Calculated properties

vacancy-ordered double perovskite SnK2Cl6 in Fm-3m, uniaxial [111] strain of +1%
functional: PET-OMat-S (machine-learned potential)
strain energy: 0.153 meV atom⁻¹
uniaxial stress σ (positive in tension): 0.165 GPa

SnGeSi2O8 in Cmm2
functional: GGA-PBE
computed direct band gap: 1.843 eV

Al2In4B2Sb3As5 in Amm2
functional: r²SCAN
lattice parameter a: 8.152 Å
cell length b: 8.219 Å
cell length c: 11.96 Å
volumetric mass density: 5.280 g/cm³
average distance from each atom to its closest neighbor: 2.381 Å

TiTa2IrCo8 in Cm
functional: GGA-PBE
density of states within about 0.4 eV of the Fermi energy: 1.133 states/eV per atom

Li3SbTe4 in Pm-3m
functional: GGA-PBEsol
remark: doubtful
density of states within about 0.2 eV of the Fermi energy: 0.582 states/eV per atom

RuTiSr2O6 in I4/m, under biaxial strain of +0.8% in the (001) plane
functional: GGA-PBE
lattice parameter a: 5.617 Å
cell length c: 7.875 Å
volumetric mass density: 5.616 g/cm³
average distance from each atom to its closest neighbor: 2.117 Å
smallest first-neighbour distance of titanium: 1.955 Å
distance from Ti to its farthest first-shell neighbor: 1.982 Å

ZnMgGe2O6 in R3
functional: rigid-ion Morse (force field)
Voigt–Reuss–Hill shear modulus: 89.68 GPa
polycrystalline Young's modulus (Hill): 232.3 GPa
elastic stiffness constant C11: 383.4 GPa
elastic stiffness constant C12: 147.9 GPa
elastic stiffness constant C13: 88.78 GPa
elastic stiffness constant C33: 309.0 GPa

wurtzite GaN in P6_3mc, under biaxial strain of +0.75% in the (0001) plane
functional: vdW-DF2
lowest q = 0 optical phonon frequency ν_opt (minus sign if imaginary): 131.8 1/cm

SnPtSe4, sheet, -1% biaxial strain in its plane
functional: GGA-PBEsol
valence band maximum below the vacuum level: 5.36 eV

NiCoBr4, 2D form
functional: GGA-PBE
maximum local spin moment: 2.407 μ_B

CrTiN2 in P3m1
functional: rSCAN
remark: doubtful: it includes the strain energy of another functional's geometry
total-energy difference E − E(ordered P-3m1): -7.643 meV atom⁻¹

Ni6Gd3Si2 in Im-3m
functional: PBE+U
total magnetic moment per atom: 1.94 μB/atom

β-WSi2, under biaxial strain of +0.75% in the (10-10) plane
functional: r²SCAN
strain energy: 2.482 meV atom⁻¹
average in-plane normal stress (+ tensile, − compressive): 3.984 GPa

VZrTe8 in P422
functional: PET-OMat-S (machine-learned potential)
V/N: 30.9 Å^3/atom

ordered Ge0.5Si0.5O2 in C2, ε = +4.5% along [001], all other strain components zero
functional: GGA-PBEsol
strain energy: 3.359 meV atom⁻¹
uniaxial stress σ (positive in tension): 1.836 GPa

SrRuO3 in I4/mcm, +1.5% uniaxial strain along [100]
functional: r²SCAN
density of states within about 0.2 eV of the Fermi energy: 0.238 states/eV per atom
spin polarization near the Fermi level: -94.47 %
maximum local spin moment: 1.113 μ_B
experiment: unstrained SrRuO3 (perovskite, Pnma): ordered moment 1.4 μB (for Ru, neutron diffraction)

AuPt in R-3m, (0001) in-plane biaxial strain of +1.6%, no out-of-plane cell relaxation
functional: EAM (force field)
strain energy: 11.34 meV atom⁻¹
average in-plane normal stress (+ tensile, − compressive): 6.065 GPa

L12 Ni3Fe in Pm-3m
functional: PW91
density of states within about 0.2 eV of the Fermi energy: 0.814 states/eV per atom
mean carrier speed at the Fermi energy: 2.690 10⁵ m/s
spin polarization near the Fermi level: -61.72 %
Voigt–Reuss–Hill shear modulus: 93.28 GPa
polycrystalline Young's modulus (Hill): 241.3 GPa
elastic stiffness constant C11: 275.2 GPa
experiment: C11 246 GPa (298 K)

LiAgSb2Br12 in R-3m, P = 5 GPa
functional: PBE+D3(BJ)
computed VBM–CBM gap: 0.00 eV

SrAl2TiO6 in I-42m
functional: r²SCAN
V/N: 9.9 Å^3/atom

NbTaLi2O6 in I4mm, under biaxial strain of +0.75% in the (001) plane
functional: HSE06@PBE
computed direct band gap: 3.874 eV

GaIn2BAs4 in I-4, under biaxial strain of -1% in the (100) plane
functional: PET-OMat-S (machine-learned potential)
strain energy: 1.528 meV atom⁻¹
average in-plane normal stress (+ tensile, − compressive): -1.055 GPa

AlGaO3 in Cm
functional: HSE06@PBE
computed VBM–CBM gap: 4.76 eV
experiment: AlGaO3 (alloy, R-3c): band gap 6.45 eV (film, XPS energy-loss onset)

CoPd5GeSi2 in Amm2
functional: BLYP
E_f: -0.39 eV/atom

BiGaPt2 in Pmmn, under biaxial strain of -1% in the (001) plane
functional: GGA-PBEsol
distance from Pt to its farthest first-shell neighbor: 2.949 Å
lattice strain Δd/d0 of the (001) planes: 1.628 %

CrTaCN in R3m
functional: GGA-PBEsol
total magnetic moment per atom: 0.49 μB/atom

VMnKO4 in Pnma
functional: PBE+U
lattice parameter a: 9.748 Å
cell length b: 7.402 Å
cell length c: 5.636 Å

TaP in P-6m2
functional: SCAN
density of states within about 0.2 eV of the Fermi energy: 0.143 states/eV per atom

gamma-TiH in P4_2/mmc, under biaxial strain of -1.2% in the (001) plane
functional: GGA-PBEsol
V/N: 9.5 Å^3/atom

HgInS in P4/mmm
functional: GGA-PBE
V/N: 29.3 Å^3/atom

InBNAs in Pmm2
functional: revTPSS
density of states within about 0.2 eV of the Fermi energy: 0.266 states/eV per atom
mean carrier speed at the Fermi energy: 6.798 10⁵ m/s

ZrNiSi2 in P4/mmm
functional: GGA-PBE
E_f: -0.48 eV/atom